Formula & Space group & Case & Functional & Remark & Result & experiment \\
\hline
MoTi2TaCN3 & P3m1, No. 156 & - & PBE & - & magnetic moment per atom 0.16 μB per atom & - \\
ordered In$_{0.25}$Ga$_{0.75}$As$_{0.5}$Sb$_{0.5}$ & P3m1, No. 156 & - & PBE & - & lattice parameter a 4.291 Å; c lattice constant 14.24 Å; density 5.247 g/cm3; average nearest-neighbor distance 2.599 Å; shortest Ga–neighbor distance in the first coordination shell 2.511 Å; maximum first-shell Ga–neighbour separation r$_{max}$ 2.704 Å & - \\
ordered In$_{0.5}$Ga$_{0.25}$Al$_{0.25}$As & Pmm2, No. 25 & - & PET-OMat-S (machine-learned potential) & - & volume 26.5 Å^3/atom & - \\
Y2MnCoPb2 & P-4m2 & - & WC & - & calculated band gap 0.00 eV & - \\
GeSn$_{2}$N$_{4}$ & P2$_{1}$/m, No. 11 & biaxially strained by +3% in the (001) plane, cell otherwise fixed & PBE & - & strain energy 22.89 meV per atom; avg. in-plane stress (+ = tension) 7.443 GPa & - \\
tetragonal BaTiO3 & P4mm & +1% uniaxial strain along [001], other dimensions held & TPSS & doubtful & harmonic mean of the directional hole effective masses 1.274 m₀ & - \\
orthorhombic ZnGeN2 & Pna21 & +4.5% biaxial strain in the (001) plane & MACE-MPA-0 (machine-learned potential) & - & volume 12.7 Å^3/atom & unstrained ZnGeN2 (Pna21): volume 11.40 Å³/atom (diffraction) \\
CoAl & R-3m & +0.5% biaxial strain in the (0001) plane & PBE & doubtful & DOS near E$_{F}$ (about ±0.2 eV) 0.863 states/eV per atom & - \\
niobium oxide NbO$_{2}$ & - & nanosheet, uniaxially strained by +0.8% along a shortest lattice vector & r2SCAN & - & calculated band gap 0.00 eV & - \\
Mg2CdZn2O5 & R3m & +3% uniaxial strain along [0001], other dimensions held & mBJ & - & harmonic mean of the directional hole effective masses 1.392 m₀ & - \\
chromium palladium copper arsenide CrPdCuAs & I4$_{1}$/amd, No. 141 & - & PBE & - & E$_{f}$ -0.12 eV per atom & - \\
ordered Mg$_{0.5}$Zn$_{0.5}$O & P3m1, No. 156 & under biaxial strain of +2% in the (0001) plane & HSE06@PBE & - & calculated direct band gap 3.422 eV & Mg0.5Zn0.5O (alloy, P63mc): band gap 4.5 eV (film) \\
ordered AgAl$_{0.5}$In$_{0.5}$Te$_{2}$ & I$\bar{4}$, No. 82 & - & PET-OMat-S (machine-learned potential) & - & B$_{0}$ 39 GPa & - \\
Mg$_{7}$SeTe$_{6}$ & R$\bar{3}$m, No. 166 & under biaxial strain of +1.2% in the (0001) plane & PBE & - & strain along the (0001) plane normal -0.733 % & - \\
titanium sulfide TiS$_{2}$ & P6$_{3}$/mmc, No. 194 & - & r2SCAN & doubtful & DOS near E$_{F}$ (about ±0.2 eV) 0.178 states/eV per atom & - \\
lanthanum palladium arsenide LaPd$_{2}$As$_{2}$ & I4/mmm, No. 139 & at the lattice parameters of SrPd$_{2}$As$_{2}$ & PBE & - & DOS near E$_{F}$ (about ±0.2 eV) 0.346 states/eV per atom; orientationally averaged unscreened plasma frequency 4.159 eV; unscreened plasma energy in the basal plane 3.725 eV; intraband plasma frequency ω$_{p}$ (E ∥ c) 4.913 eV; mean ρ$_{0}$ × λ over crystal directions 18.10 10⁻¹⁶ Ω m²; bulk resistivity × MFP, basal plane 22.61 10⁻¹⁶ Ω m² & - \\
intermetallic CoNiAl$_{2}$ & P2/m, No. 10 & - & PET-OMat-S (machine-learned potential) & - & volume 11.8 Å^3/atom & - \\
α-MnTe & P63/mmc & - & LDA & - & volume 21.5 Å^3/atom & volume 26.62 Å³/atom (diffraction) \\
gallium sulfide GaS & - & nanosheet, isotropic in-plane strain of +4.5% & LAK & - & ionization energy 6.41 eV & - \\
ordered ZnS$_{0.75}$Se$_{0.25}$ & Pm, No. 6 & +1.5% uniaxial strain parallel to [001] & mBJ & - & m$_{e}$* 0.25 m₀ & - \\
Zn$_{6}$S$_{5}$Se & P3m1, No. 156 & under biaxial strain of -1% in the (0001) plane & GLLB-SC & - & harmonic mean of the directional hole effective masses 0.457 m₀ & - \\
ordered Al$_{0.5}$Ga$_{0.5}$N & P3m1, No. 156 & -1% uniaxial strain parallel to [1$\bar{1}$00] & optB86b-vdW & - & m$_{e}$* 0.24 m₀ & - \\
ordered Ge$_{0.5}$Sn$_{0.5}$O & P4mm, No. 99 & at a pressure of 2 GPa & PBE+D3 & - & lowest optical phonon frequency at Γ (imaginary shown as negative) 93.79 1/cm & - \\
vanadium tantalum oxide VTaO$_{4}$ & Cmmm, No. 65 & - & MS2 & - & DOS near E$_{F}$ (about ±0.2 eV) 0.316 states/eV per atom; spin polarization near the Fermi level 88.22 %; largest local spin magnetic moment μ$_{spin}$ 1.781 μ_B & - \\
cubic WO$_{3}$ & - & +1.2% uniaxial strain parallel to [111] & GW (G0W0@PBEsol) & - & calculated direct band gap 2.229 eV & unstrained WO3 (P21/c): smallest direct gap 3.5 eV (direct optical gap, photoelectrochemical) \\
ZrRu$_{6}$Ge$_{3}$Si$_{3}$ & P$\bar{6}$m2, No. 187 & - & PET-OMat-S (machine-learned potential) & without LO-TO splitting & highest optical phonon frequency at Γ 447 1/cm & - \\
ZnGeO3 & C2/c & +3.6% uniaxial strain along [001] & HSE06 & - & calculated direct band gap 3.984 eV & - \\
CoCu & P-6m2 & - & vdW-DF & - & magnetic moment per atom 0.78 μB per atom & - \\
1T-NiTe2 & P-3m1 & -3% uniaxial strain along [0001] & LDA & - & lowest optical phonon frequency at Γ (imaginary shown as negative) 87.10 1/cm & - \\
AgNbOH$_{3}$ & P$\bar{1}$, No. 2 & - & PBE & - & DOS near E$_{F}$ (about ±0.4 eV) 0.274 states/eV per atom & - \\
ordered In$_{0.5}$Ga$_{0.5}$As & P3m1, No. 156 & - & PBEsol & without LO-TO splitting & highest optical phonon frequency at Γ 244 1/cm & - \\
Al$_{3}$B$_{5}$N$_{8}$ & Pmm2, No. 25 & at a pressure of 6 GPa & rev-vdW-DF2 & - & lattice parameter a 5.422 Å; unit-cell edge length b 5.621 Å; c lattice constant 4.809 Å; density 2.800 g/cm3; average nearest-neighbor distance 1.512 Å; shortest B–neighbor distance in the first coordination shell 1.379 Å & - \\